Computed values

Calculations on CaLaPb6 (space group #225) with r2SCAN yield a rigidity modulus of 16 GPa and a tensile modulus of 44 GPa.

With r2SCAN+U (on a learned potential's structures, which DFT didn't relax again where its forces were small, with any size correction from that potential's own relaxations), we obtain for Ba3Cu3Sc4O12 (space group #140) (remark: here with no correction for the supercell's size) an O vacancy migration barrier along the lowest-energy path of 1.05 eV.

Calculations on BaCN2 (space group #166) with r2SCAN+rVV10 yield a calculated energy band gap of 3.1 eV.

Calculations on Na2BaTh2N4 (space group #166) with r2SCAN+rVV10 yield a magnetic moment of 0.0 μB/atom.

Calculations on GeAs (space group #176) with HSE06 yield a calculated Eg^dir of 1.91 eV. Experiment gives GeAs (monoclinic layered, C2/m) a band gap of 0.8 eV (single crystal, 77 K, scanning tunnelling spectroscopy).

Calculations on CdSiP2 (space group #33) with r2SCAN+rVV10 yield an E_f of -0.3 eV atom⁻¹. In experiments on CdSiP2 (I-42d), the formation enthalpy is -108.8 kJ/mol.

With HSE06, we obtain for SrCaU2O8 (space group #10) a calculated Eg^dir of 3.66 eV.

Calculations on ZrHgSiTe (space group #129) with r2SCAN+rVV10 yield an incompressibility of 35 GPa.

With HSE06, we obtain for Cs3Ta2As4O12Cl (space group #11) a calculated Eg^dir of 4.58 eV and a bandgap calculated with spin–orbit coupling (SOC) of 4.40 eV.

Calculations on Cs7AsTe2 (space group P2/m) with r2SCAN+rVV10 yield a V/N of 51 Å3/atom.

With PBEsol, we obtain for Ba3CrO5 (space group #123) a calculated density of 6.43 g/cm3, an energy above the convex hull of competing phases of 33 meV atom⁻¹ and a density of states at the Fermi level of 0.36 per eV per atom.

Calculations on NaMn2FeO6 (space group #12) with PBE0 yield a maximum on-site magnetic moment of 3.99 Bohr magnetons, a volume magnetization μ0M of 0.09 T and an energy by which FM order is favored over the best competing order of -40 meV per magnetic atom.

Calculations on Tl4SiCS6 (space group #2) with evGW0 from r2SCAN yield a lowest direct quasiparticle bandgap at the evGW₀ level of 2.90 eV.

With an optimally tuned hybrid (PBE-based), we obtain for Cs2GeTeSe2 (space group #12) a tuned SR EXX fraction of 36.6 % and a mean-square spread of the Wannier orbital chosen for optimal tuning of 2.77 Å².

With r2SCAN, we obtain for Sc2SiSb (space group #63) an incompressibility of 80 GPa.

With HSE06, we obtain for BaTm2O4 (space group Pnma) (remark: 4f levels left out) a calculated Eg^dir of 4.81 eV and a bandgap calculated with spin–orbit coupling (SOC) of 4.79 eV.

With HSE06, we obtain for Mg4CdS5 (space group #82) a calculated Eg^dir of 4.01 eV.

With r2SCAN, we obtain for Mn2Pd5I (space group #115) an incompressibility of 39 GPa.

With r2SCAN, we obtain for Y3Zr2PbSn2 (space group #63) a calculated energy band gap of 0.0 eV.

Calculations on the (100) surface of WN (space group Pm-3m) with PET-MAD, on structures that it relaxed and DFT didn't (remark: on the W2N side of (100), next to W) yield a dissociative adsorption barrier of gas-phase N2 (MLIP, on MLIP-relaxed structures) of 0.73 eV, an activation energy for N2* dissociation (ML potential energies and geometries) of 1.80 eV, an energy of the N2 dissociation transition state, optimised and evaluated with a machine-learned interatomic potential of 0.73 eV and a MLIP energy of adjacent coadsorbed N2 fragments (MLIP-relaxed structures) of 0.65 eV.

With G₀W₀@r2SCAN, with the vacuum from r2SCAN, we obtain for the (101) surface of CaAlGeN3 (space group #4) a G0W0 ionization potential of 6.37 eV and an electron affinity χ at the G_0W_0 level of 1.35 eV.

Calculations on Pd6AlSnSi (space group #174) with PBEsol yield a rigidity modulus of 47 GPa and a tensile modulus of 130 GPa.

With r2SCAN, we obtain for Rb8Na2LiInAl4F24 (space group #123) a V/N of 15 Å3/atom.

With r2SCAN, we obtain for the (10-13) surface of NbWC2 (space group #194) a vacuum work function of 3.9 eV.

With r2SCAN+rVV10, we obtain for the (110) surface of Zn2SiO4-II a surface formation energy of 1.3 J/m2.

Calculations on Li4Cu2SbP (space group #31) with r2SCAN yield a V/N of 19 Å3/atom.

Calculations on Rh3GaSb (space group #156) with r2SCAN yield a calculated density of 10.11 g/cm3, an energy above the convex hull of competing phases of 80 meV atom⁻¹, an atomization energy per atom of 4.76 eV atom⁻¹ and a density of states at the Fermi level of 0.30 per eV per atom.

Calculations on B5As3S3 (space group #9) with HSE06 yield a calculated energy band gap of 2.1 eV.

Calculations on the (110) surface of Cd6SnSe4S4 (space group #111) with r2SCAN+rVV10 yield a surface formation energy of 0.6 J/m2.

With r2SCAN, we obtain for TiSbTe (space group #129) a calculated density of 6.94 g/cm3, an energy above the convex hull of competing phases of 214 meV atom⁻¹, an atomization energy per atom of 3.57 eV atom⁻¹ and a density of states at the Fermi level of 0.29 per eV per atom.

Calculations on Ru4Si3 (space group Pnma) with r2SCAN yield an incompressibility of 254 GPa.

Calculations on YZn (space group Cmcm) with r2SCAN (remark: the magnetic order is undecided) yield a maximum on-site magnetic moment of 0.14 Bohr magnetons, a volume magnetization μ0M of 0.09 T and an absolute spin polarisation at the Fermi level of 30 %.